MnFe$_{2}$Al$_{3}$ (P4/mmm, no. 123) by WC => magnetization M 0.5 Bohr magnetons per atom
A15 Nb3Sn (Pm-3n) by r²SCAN-L => computed band-gap energy 0.0 eV; vs experiment: band gap 0 eV (A15, a metal, no gap)
Pb$_{2}$SnTi$_{3}$O$_{9}$ (P4/mmm, no. 123), at 2 GPa by HSE06 => computed band-gap energy 2.3 eV
ThSnSe$_{3}$ (P2$_{1}$/m, no. 11) by SCAN => ΔH$_{f}$ -1.3 eV atom⁻¹
VCoGe$_{2}$ (P4/nmm, no. 129), -0.5% biaxial strain in the (001) plane by MS1 => near-Fermi-level density of states (DOS, window half-width ≈ 0.2 eV) 0.646 states/eV per atom
TiTaCo (Fmmm), +4.5% biaxial strain in the (010) plane, other dimensions held by PBEsol => near-Fermi-level density of states (DOS, window half-width ≈ 0.2 eV) 1.278 states/eV per atom, strain-induced change in total energy 71.67 meV/atom, mean in-plane normal stress in the tension-positive convention 16.04 GPa
2H-carborundum (P6$_{3}$mc, no. 186) by r2SCAN => elastic stiffness c33 577.5 GPa, elastic stiffness c44 165.7 GPa, Poisson's ratio from the Hill-averaged bulk and shear moduli 0.157, H$_{V}$ (empirical estimate) 30.57 GPa, longitudinal sound velocity v$_{l}$ (polycrystalline) 12.43 km s⁻¹, transverse wave speed c$_{T}$ in a polycrystalline solid 7.925 km s⁻¹; vs experiment: SiC (6H, P63mc): Poisson's ratio 0.17; SiC (phase not stated): Knoop hardness 2480 kgf/mm² (100 g load), longitudinal speed of sound 13.06 km/s, transverse speed of sound 7.52 km/s (ceramic, 293 K, sintered)
hexagonal diterbium trioxide, +1% biaxial strain in the (0001) plane by SevenNet-0 (machine-learned potential) => volume 14 Å³ per atom; vs experiment: unstrained Tb2O3 (C2/m): volume 14.19 Å³/atom (diffraction)
Ti$_{3}$Co$_{2}$Ni (C2/c, no. 15), -1.5% uniaxial strain along [001] by r2SCAN => volume 13 Å³ per atom
AuCd$_{2}$InSe$_{4}$ (I-42m, no. 121) by PBEsol => minimum optical phonon frequency ω$_{min}$ at the Γ point (imaginary modes negative) 11.67 cm^-1
ordered Sn$_{0.125}$Ge$_{0.875}$ (P-4m2, no. 115) by HSEsol => computed direct gap E$_{g}$,dir 0.223 eV; vs experiment: Sn0.125Ge0.875 (alloy, Fd-3m): band gap 0.44 eV (film, 295 K, micro-photoluminescence peak of the direct band-edge emission)
ZrTa$_{3}$C$_{2}$ (C2/m, no. 12) by PET-MAD-S 1.6 (machine-learned potential) => volume 14 Å³ per atom